DFT results

1. hexagonal BiTeCl (space group P63mc), (0001) in-plane biaxial strain of +2%, no out-of-plane cell relaxation: HSE06@PBE computed direct band gap 1.646 eV [measured: BiTeCl (P63mc): band gap 0.77 eV (an absorption edge that doping may raise slightly, at 5 K, by infrared transmission, on thin flakes)]
2. tetragonal ScTaO4 (space group P-4m2): DFT-HSE06 computed direct band gap 4.347 eV
3. tetragonal MgLaScO4 (space group I4mm), under an applied pressure of 2 GPa: GW (G0W0@PBE) computed direct band gap 4.574 eV
4. GeSi7 (space group P-43m), -0.75% biaxial strain in the (001) plane: GW (G0W0@PBE) computed direct band gap 0.788 eV
5. InGa2N3 (space group Cm), -2% uniaxial strain along [010]: HSE06@PBE computed direct band gap 1.702 eV
6. cubic Zr3Ni3Sb4 (space group I-43d): SCAN computed direct band gap 0.691 eV
7. trigonal Te (space group P3121), +2% biaxial strain in the (0001) plane: GW (G0W0@PBE) computed direct band gap 0.691 eV [measured: unstrained Te (hexagonal, P3121): band gap 0.34 eV]
8. trigonal Mo2S2SeTe (space group P3m1): DFT-HSE06 computed direct band gap 0.693 eV
9. tetragonal ordered Mg0.2Hg0.8S (space group I-4), under uniaxial strain of -3% in the [110] direction: DFT-HSE06 computed direct band gap 1.089 eV
10. orthorhombic ordered GeS0.5Se0.5 (space group Amm2): LDA+SOC computed direct band gap 0.751 eV [measured: GeS0.5Se0.5 (alloy, Pnma): smallest direct gap 1.38 eV (polarised absorption and photoreflectance)]
11. orthorhombic KSbO3 (space group Pnma), (100) in-plane biaxial strain of +1.2%: HSE06@PBE (remark: doubtful: a single step from semilocal orbitals may not be sound here) computed direct band gap 0.526 eV
12. monoclinic CrMo3O12 (space group Pm), constrained to the WMo3O12 lattice: HSE03 (remark: doubtful) computed direct band gap 2.211 eV
13. Y2LuScO6 (space group P-6m2): DFT-HSE06 computed direct band gap 4.984 eV
14. tetragonal ScHf2TaO8 (space group I-4), (001) in-plane biaxial strain of +3%: DFT (LDA) computed direct band gap 3.695 eV
15. monoclinic ordered Mg0.25Zn0.75O (space group Pm): DFT (LDA) computed direct band gap 1.264 eV [measured: Mg0.25Zn0.75O (alloy, wurtzite, P63mc): band gap 3.8 eV (film, 300 K, optical absorption)]
16. tetragonal ordered Hf0.5Ti0.5O2 (space group P-4m2), under an applied pressure of 12 GPa: GLLB-SC computed direct band gap 4.540 eV
17. rhombohedral Ti2O3 (space group R-3m): GW (G0W0@PBE) computed direct band gap 2.426 eV
18. monoclinic SnSi2O6 (space group C2): PBE0@PBE computed direct band gap 6.209 eV
19. MgCd2HgTe4 (space group Cm): HSE06+D3(BJ) computed direct band gap 1.520 eV
20. monoclinic Cd2P2O7 (space group C2/m), constrained to the Cd2V2O7 lattice: DFT-r2SCAN computed direct band gap 3.275 eV
21. trigonal Sn3SSeTe (space group P3m1), constrained to the Pb3SSeTe lattice: HSE06@PBE computed direct band gap 0.261 eV
22. BeSO4 (space group I-4): HSE06@PBE computed direct band gap 9.238 eV
23. tetragonal LaZnPO (space group P4/nmm): GW (G0W0@PBE) computed direct band gap 1.437 eV [measured: band gap 1.5 eV (approximate)]
24. orthorhombic AuSe2NbO7 (space group Cmcm): DFT-HSE06 computed direct band gap 1.927 eV